How well do first-principles methods describe YPO4 (I41/amd)?

Lattice thermal conductivity at 300 K: calculated: Boltzmann equation in PET-MAD, on a structure that the potential relaxed and DFT didn't, by the Boltzmann equation in a learned potential 16.47 W/(m K) | experiment: 12.02 W/(m K) (thermal conductivity, polycrystal, 98% dense, 293 K, from thermal diffusivity and specific heat)